Cu2Ge(PO4)2(OH)2·4H2O (P21/c): theory against experiment

Volume. Calculations give 9.18 Å³/atom with r2SCAN+U and 9.2 Å³/atom with r2SCAN. Experiment gives 9.24 Å³/atom (291 K, diffraction).